Simulation summary

- InAlP2 (P3m1, No. 156): PBE0@PBE calculated smallest direct gap 3.065 eV [observed: Al0.5In0.5P (alloy, F-43m): smallest direct gap = 2.61 eV (film, 6e+17 carriers per cm³, p-type cladding layer in laser structure, photoreflectance)]
- KO (P63/mmc, No. 194): PET-OMAD-S (machine-learned potential) elastic constant C44 18.27 GPa, Poisson's ratio (Hill average) 0.319, longitudinal speed of sound in a polycrystal 4.521 km/s, transverse speed of sound in a polycrystal 2.329 km/s, elastic Debye temperature 298.3 K
- GaBP2 (P-4m2, No. 115): DFT-PBEsol lattice constant a 3.472 Å, lattice constant c 5.132 Å, density 3.824 g/cm³, mean distance to the nearest neighbour 2.103 Å, shortest distance from B to its first shell of neighbours 2.041 Å, longest distance from B to its first shell of neighbours 2.041 Å
- L12 YIn3: PET-OMAD-S (machine-learned potential) longitudinal speed of sound in a polycrystal 3.624 km/s, transverse speed of sound in a polycrystal 1.980 km/s, elastic Debye temperature 228.7 K
- c-BAs: DFT-PBEsol mean lattice thermal conductivity at 300 K 1172 W/(m K), mean lattice thermal conductivity at 300 K with a single isotope of each element 1338 W/(m K) [observed: thermal conductivity = 1260 W/(m K) (zincblende, single crystal, 298 K, isotopically pure 10B, highest of many spots, time-domain thermoreflectance)]
- TiTaN (P3m1, No. 156): DFT-r2SCAN resistivity at 300 K 19.9 μΩ cm
- ZrTaCN (P4/mmm, No. 123): DFT-PBEsol elastic constant C13 116.7 GPa, elastic constant C33 636.4 GPa, elastic constant C44 147.9 GPa, Poisson's ratio (Hill average) 0.236, longitudinal speed of sound in a polycrystal 7.183 km/s, transverse speed of sound in a polycrystal 4.221 km/s
- Mo2CSi (P-6m2, No. 187): DFT-r2SCAN bulk modulus 269 GPa
- NbVC (P3m1, No. 156): SCAN energy of formation -0.53 eV per atom
- tetragonal MgF2, +1% uniaxial strain parallel to [001]: DFT-HSE06 calculated smallest direct gap 9.282 eV [observed: unstrained MgF2 (P42/mnm): band gap = 12.4 eV (reflectance)]
- α-W, -1% (001) biaxial strain: DFT-r2SCAN density of states within about 0.2 eV of the Fermi level 0.396 states/eV per atom, mean Fermi velocity 8.695 10⁵ m/s, Drude plasma energy (mean over directions) 7.599 eV, Drude plasma energy (in the basal plane) 7.619 eV, Drude plasma energy (along c) 7.559 eV, resistivity times mean free path, ρλ (mean over directions) 8.737 10⁻¹⁶ Ω m² [observed: W (Im-3m): product of resistivity and mean free path = 10.1 10⁻¹⁶ Ω m² (film, by Fuchs' model, Fuchs-Sondheimer fit of resistivity against thickness); unstrained W (Im-3m): plasma energy = 6.41 eV (Drude fit by eye to infrared optical constants)]
- CuTiS2 (P-3m1, No. 164): PET-MAD-S 1.6 (machine-learned potential) volume 15.3 Å³ per atom
- Hf2CO (R3m, No. 160): DFT-r2SCAN (remark: doubtful) mean Fermi velocity 3.398 10⁵ m/s
- InAlN2 (R-3m, No. 166): SCAN calculated band gap 2.43 eV [observed: Al0.5In0.5N (alloy, wurtzite, P63mc): optical gap = 2.56 eV (film, sputtered on sapphire, degenerate n-type 10^20-10^21 cm-3, Burstein-Moss shifted)]
- Na2LiF3 (Immm, No. 71): PW91 (remark: doubtful) hole mass (harmonic mean over directions) 2.785 m_e
- NiCuAl (P3m1, No. 156): SevenNet-0 (machine-learned potential) elastic constant C44 54.21 GPa, Poisson's ratio (Hill average) 0.364, longitudinal speed of sound in a polycrystal 5.569 km/s, transverse speed of sound in a polycrystal 2.577 km/s, elastic Debye temperature 372.3 K
- hexagonal LiI: PET-OMAD-S (machine-learned potential) bulk modulus 14 GPa [observed: LiI (Fm-3m): bulk modulus = 17.26 GPa (298 K, isothermal)]
- antifluorite Li2Te: PBEsol on HSE06 bands with spin–orbit coupling electron mobility at 300 K (mean over directions) 125.0 cm²/(V s), electron mobility at 300 K (along the stress) 125.0 cm²/(V s), electron mobility at 300 K (across the stress, on average) 125.0 cm²/(V s), hole mobility at 300 K (mean over directions) 48.69 cm²/(V s), hole mobility at 300 K (along the stress) 48.69 cm²/(V s), hole mobility at 300 K (across the stress, on average) 48.69 cm²/(V s)
- Tl3TaS4 (I-43m, No. 217): MACE-MPA-0 (machine-learned potential) energy of formation -0.70 eV per atom
- CdHgSe2 (R3m, No. 160): PET-OMAD-S (machine-learned potential) shear modulus (Hill average) 14.58 GPa, Young's modulus (Hill average) 39.93 GPa, elastic constant C11 75.74 GPa, elastic constant C12 41.02 GPa, elastic constant C13 36.07 GPa, elastic constant C33 79.36 GPa
- SnS (P42/mmc): SCAN energy of formation -0.12 eV per atom [observed: SnS (herzenbergite, Pnma): formation enthalpy = -24 kcal/mol]
- K3NaMg4Sb4 (I4mm): DFT-PBEsol mean electron mass 0.15 electron masses
- Sr6SnPbO2 (Fm-3m): PET-OMAD-S (machine-learned potential) transverse speed of sound in a polycrystal 2.561 km/s, elastic Debye temperature 281.7 K
- Ca2ZnN2 (I4/mmm, No. 139), at a pressure of 4 GPa: HSEsol calculated band gap 1.46 eV [observed: Ca2ZnN2 (crystalline Ca2ZnN2, I4/mmm) at ambient pressure: band gap = 1.6 eV (powder)]